At the PBEsol+D3(BJ) level, In₂Ga₂S₂TeSe (P3m1, trigonal) (remark: doubtful: it includes the strain energy of another functional's geometry) shows a total-energy difference E − E(ordered P31m) of 3.467 meV atom⁻¹.
At the r2SCAN+rVV10 level, ZnSiN2 (P-6m2) (at 6 GPa) shows an average DOS within approximately ±0.2 eV of the Fermi level of 0.344 states/eV per atom and a Fermi velocity averaged over the Fermi surface of 3.931 10⁵ m/s.
At the Vashishta (force field) level, orthorhombic tridymite (silica) (C222₁, orthorhombic) (biaxially strained by +2% in the (001) plane) shows an energy difference ΔE with respect to the unstrained lattice of 2.278 meV atom⁻¹ and a mean in-plane stress σ_∥ (positive = tensile) of 1.216 GPa.
At the PET-OMAD-S+D3(BJ) (machine-learned potential) level, AlB₃N₄ (Pmm2, orthorhombic) (at 4 gigapascals) shows a V/N of 8.9 Å^3/atom.
According to r2SCAN meta-GGA, Sc3NbN4 (Pm-3m) has a V/N of 11.0 Å^3/atom.
At the PET-OMat-S (machine-learned potential) level, In₄N₃Sb (P3m1, trigonal) shows a V/N of 19.9 Å^3/atom.
According to r2SCAN meta-GGA, Ti₂Nb₃Mo₃ (Pmm2, orthorhombic) (biaxially strained by -1.2% in the (010) plane) has a lattice parameter along the a axis of 4.388 Å, a b of 4.713 Å, a unit-cell edge length c of 6.372 Å, a density of 8.345 g/cc, an average nearest-neighbour interatomic distance of 2.700 Å and a distance from niobium to the closest atom in its first coordination shell of 2.681 Å.
According to HSEsol, GaAl2B3P6 (P3m1) has a theoretical minimum direct energy gap of 1.578 eV.
According to DFT (PBEsol), ScPb2TaO6 (Amm2) (+3.6% biaxial strain in the (010) plane) (remark: without LO-TO splitting) has an ω_max(Γ) of 674 cm⁻¹. In experiments on unstrained ScPb2TaO6 (Fm-3m), the highest zone-centre phonon is 823 cm⁻¹ (single crystal, Raman scattering).
According to DFT (PBEsol), Al₃As₂Sb (I4̄m2, tetragonal) has a lowest optical-branch frequency at the BZ center (negative for an imaginary mode) of 67.28 cm⁻¹.
At the MACE-MPA-0 (machine-learned potential) level, GeSi₆ (R3m, rhombohedral) shows a V/N of 20.8 Å^3/atom.
At the DFT (PBE) level, PbF2 (Fm-3m) shows a CBM effective mass of 0.69 mₑ.
At the DFT (PBE) level, ordered Hf₀.₇₅Zr₀.₂₅O₂ (Pmm2, orthorhombic) (biaxially strained by +2.4% in the (100) plane) shows a V/N of 11.6 Å^3/atom.
According to revTPSS, Cs₂PbSnBr₆ (Fm3̄m, cubic) (under uniaxial strain of +1.6% in the [001] direction) has a hole effective mass (harmonic mean over directions) of 0.118 mₑ.
At the PET-MAD-S 1.6 (machine-learned potential) level, InAlPAs (R3m, rhombohedral) shows a V/N of 24.3 Å^3/atom.
At the PET-OMat-S (machine-learned potential) level, PtRuGeSi (Pm, monoclinic) shows a V/N of 15.1 Å^3/atom.